Simulation summary

[r2SCAN+U] AgMnVO4 in Pnma: atomic volume = 13 Å³/atom
[r2SCAN] Ca2PbTi2Ta2O12 in P1: atomic volume = 12 Å³/atom
[r2SCAN] wolframite-type MnMoO4: atomic volume = 11 Å³/atom [experiment: MnMoO4 (C2/m): volume = 14.23 Å³/atom (diffraction)]
[r2SCAN+rVV10] Li2BeSe2 in Ibam: atomic volume = 17 Å³/atom
[HSE06] Si2Te3 in Cm: atomic volume = 42 Å³/atom
[r2SCAN] PaUTi in P-6m2: atomic volume = 20 Å³/atom
[r2SCAN] Y2S3 in Pnma: atomic volume = 22 Å³/atom [experiment: Y2S3 (P21/m): volume = 23.57 Å³/atom (293 K, diffraction)]
[PBE0] GdAu3O6 in P-3: atomic volume = 14 Å³/atom
[r2SCAN+D4] Cu2Au2SiSe4 in I222: atomic volume = 22 Å³/atom
[r2SCAN+rVV10] LiBaBiTe in P4/nmm: atomic volume = 32 Å³/atom
[r2SCAN+rVV10] Li5Sr3Si4 in P-6: atomic volume = 24 Å³/atom
[r2SCAN] HfTa2Nb5 in P4/mmm, NM calculation: atomic volume = 19 Å³/atom
[r2SCAN] ZnAl2SiN4 in Pmn21: atomic volume = 10 Å³/atom
[r2SCAN] In3S4 in Fd-3m: atomic volume = 24 Å³/atom [experiment: volume = 22.02 Å³/atom (diffraction)]
[optB86b-vdW] Ge3Se4 in R-3m: atomic volume = 22 Å³/atom
[r2SCAN+U] Mn3FeO4 in C2/m: atomic volume = 11 Å³/atom
[r2SCAN+rVV10] HfNbONS2 in P21: atomic volume = 15 Å³/atom
[r2SCAN] CsMoF4 in P21/c: atomic volume = 19 Å³/atom
[r2SCAN+rVV10] Hg4As3P5 in P1: atomic volume = 23 Å³/atom
[r2SCAN] LiSiBS4 in I-4: atomic volume = 18 Å³/atom
[r2SCAN] Sr3LaCu2Al2O10 in P21: atomic volume = 13 Å³/atom
[r2SCAN+rVV10] In4Se3S in P63mc: atomic volume = 29 Å³/atom
[r2SCAN] KCrF3 in Pnma: atomic volume = 15 Å³/atom [experiment: KCrF3 (I4/mcm): volume = 14.69 Å³/atom (diffraction)]
[r2SCAN] VSe in P63/mmc: atomic volume = 18 Å³/atom [experiment: volume = 16.59 Å³/atom (diffraction)]
[r2SCAN] BaBi3O4SeCl in P4/nmm: atomic volume = 20 Å³/atom
[rev-vdW-DF2] As2S3 in P63: atomic volume = 26 Å³/atom [experiment: As2S3 (P21/c): volume = 23.14 Å³/atom (diffraction)]
[r2SCAN] Lu3MgAs3Te in I-43m: atomic volume = 24 Å³/atom
[PBEsol] HfTaN in P4/nmm: atomic volume = 14 Å³/atom
[r2SCAN] CuAl2AsSe2 in I-4m2: atomic volume = 22 Å³/atom
[r2SCAN+rVV10] Cs4AgCdSnSb in Cm: atomic volume = 43 Å³/atom
[HSE06+D3] orthorhombic SiS2 in Ibam: atomic volume = 23 Å³/atom [experiment: volume = 24.96 Å³/atom (diffraction)]
[r2SCAN] Zr2Al5Si in P-4m2: atomic volume = 17 Å³/atom